Simulation summary

MnCoNi2 (space group No. 47), +1% uniaxial strain along [100] / DFT (PBEsol) / volume: 10.7 A^3/atom
Si4GeC3 (space group No. 215), +2% uniaxial strain along [111] / PW91 / volume: 13.3 A^3/atom
Sn3As5 (space group No. 160), at 1 GPa / DFT (r2SCAN) / volume: 23.4 A^3/atom
2H-copper indium oxide / MACE-MPA-0 (machine-learned potential) / volume: 14.4 A^3/atom; vs measured: CuInO2 (R-3m): volume = 13.60 Å³/atom (diffraction)
Ru2B3 (space group P63/mmc) / PET-MAD-S 1.6 (machine-learned potential) / volume: 9.4 A^3/atom; vs measured: volume = 9.36 Å³/atom (diffraction)
LiLu4AlSe8 (space group No. 216), +1.2% biaxial strain in the (110) plane / PET-MAD-S 1.6 (machine-learned potential) / volume: 26.0 A^3/atom
tetragonal germanium oxide / DFT (PBE) / volume: 9.7 A^3/atom; vs measured: volume = 9.21 Å³/atom (diffraction)
AgCuAl4 (space group Cmmm) / DFT (PBEsol) / volume: 17.4 A^3/atom
NbZrCrN3 (space group No. 107) / SevenNet-0 (machine-learned potential) (remark: not the ground state) / volume: 10.7 A^3/atom
Hf2SSe3 (space group No. 156), -1% biaxial strain in the (0001) plane / r2SCAN+rVV10 / volume: 24.1 A^3/atom
Ga3SbAs2 (space group Imm2) / PET-MAD-S 1.6 (machine-learned potential) / volume: 24.7 A^3/atom
CsRbAl2BrCl5 (space group Imm2) / PBE+D3 / volume: 30.2 A^3/atom
MgZnSn2O6 (space group R3), +1.2% biaxial strain in the (0001) plane / DFT (PBEsol) / volume: 11.6 A^3/atom
WMoO6 (space group No. 123) / DFT (PBE) / volume: 13.9 A^3/atom
β-pearl ash / DFT (r2SCAN) / volume: 15.5 A^3/atom; vs measured: K2CO3 (P21/c): volume = 15.66 Å³/atom (diffraction)
SiGe (space group Imm2) / MACE-MPA-0 (machine-learned potential) / volume: 21.8 A^3/atom
Ti3NbN4 (space group No. 139), +1% biaxial strain in the (110) plane / CHGNet 0.3.0 (machine-learned potential) / volume: 10.0 A^3/atom
Hf2CN (space group R-3m), +1% uniaxial strain along [0001] / CHGNet 0.3.0 (machine-learned potential) / volume: 12.1 A^3/atom
cobalt triphosphide (space group No. 204), -0.75% biaxial strain in the (111) plane / PET-MAD-S 1.6 (machine-learned potential) / volume: 14.2 A^3/atom; vs measured: unstrained CoP3 (Im-3): volume = 14.33 Å³/atom (diffraction)
Al2TeSe (space group R3m) / optB88-vdW / volume: 28.6 A^3/atom
Na2Li2SSe (space group No. 160) / DFT (r2SCAN) / volume: 21.1 A^3/atom
MgCdTe2 (space group No. 115) / PBE+D3(BJ) / volume: 33.8 A^3/atom
PtNiSi2 (space group No. 26), at 5 GPa / PET-OMAD-S (machine-learned potential) / volume: 13.0 A^3/atom
C15 TiCo2 (space group Fd-3m) / DFT (PBE) / volume: 12.2 A^3/atom; vs measured: volume = 12.55 Å³/atom (diffraction)